{"formula": "rhombohedral CaZn2TeO6", "sg": "R3", "xc": "MACE-MPA-0+D3(BJ) (machine-learned potential)", "remark": "without LO-TO splitting", "highest zone-center phonon [cm-1]": 684}
{"formula": "monoclinic SbNO", "sg": "Cc", "case": "+1% equibiaxial strain in (001), other strain components zero", "xc": "r2SCAN", "remark": "without LO-TO splitting", "highest zone-center phonon [cm-1]": 887}
{"formula": "hexagonal rubidium hydride", "sg": "P6_3/mmc", "xc": "r2SCAN", "remark": "without LO-TO splitting", "highest zone-center phonon [cm-1]": 785}
{"formula": "orthorhombic MgZn2Al3", "sg": "Cmmm", "case": "constrained to the MgZn2Ga3 lattice", "xc": "PET-OMat-S (machine-learned potential)", "remark": "without LO-TO splitting", "highest zone-center phonon [cm-1]": 273}
{"formula": "orthorhombic Sc2ZrN3", "sg": "Immm", "xc": "r2SCAN", "remark": "without LO-TO splitting", "highest zone-center phonon [cm-1]": 556}
{"formula": "tetragonal CdHfN2", "sg": "I-42d", "xc": "MACE-MPA-0+D3(BJ) (machine-learned potential)", "remark": "without LO-TO splitting", "highest zone-center phonon [cm-1]": 703}
{"formula": "tetragonal LaAgIn5", "sg": "P4/mmm", "xc": "PBEsol", "remark": "without LO-TO splitting", "highest zone-center phonon [cm-1]": 159}
{"formula": "In4PAsSb2", "sg": "Pmm2", "case": "+1% biaxial strain in the (001) plane", "xc": "optPBE-vdW", "remark": "without LO-TO splitting", "highest zone-center phonon [cm-1]": 259}
{"formula": "W2CSe2", "sg": "R-3m", "xc": "HSE06+D3(BJ)", "remark": "without LO-TO splitting", "highest zone-center phonon [cm-1]": 701}
{"formula": "ferroelectric orthorhombic zirconium oxide", "case": "under biaxial strain of +0.5% in the (010) plane", "xc": "PBEsol", "remark": "without LO-TO splitting", "highest zone-center phonon [cm-1]": 710, "experiment": "unstrained ZrO2 (monoclinic, P21/c): highest zone-centre phonon 753 cm⁻¹ (powder, Raman spectroscopy)"}
{"formula": "tetragonal Rb2TiCl4Br2", "sg": "I4/m", "case": "constrained to the Rb2ZrCl4Br2 lattice", "xc": "PET-OMat-S+D3(BJ) (machine-learned potential)", "remark": "without LO-TO splitting", "highest zone-center phonon [cm-1]": 324}
{"formula": "orthorhombic TaVPt6", "sg": "Cmmm", "case": "+2.4% equibiaxial strain in (001), other strain components zero", "xc": "PBEsol", "remark": "without LO-TO splitting", "highest zone-center phonon [cm-1]": 181}
{"formula": "beta-HgS", "sg": "F-43m", "case": "+2.4% shear strain between [110] and [001]", "xc": "r2SCAN", "remark": "without LO-TO splitting", "highest zone-center phonon [cm-1]": 159, "experiment": "HgS (F-43m): highest zone-centre phonon 177 cm⁻¹ (film, optical spectra)"}
{"formula": "hexagonal KNbS2", "sg": "P-6m2", "xc": "PET-MAD-S 1.6 (machine-learned potential)", "remark": "without LO-TO splitting", "highest zone-center phonon [cm-1]": 399}
{"formula": "SbNTe", "sg": "P21/c", "case": "+2% biaxial strain in the (001) plane", "xc": "HSE06+D3(BJ)", "remark": "without LO-TO splitting", "highest zone-center phonon [cm-1]": 2463}
{"formula": "cubic CsCaIrH6", "sg": "F-43m", "xc": "r2SCAN", "remark": "without LO-TO splitting", "highest zone-center phonon [cm-1]": 2017}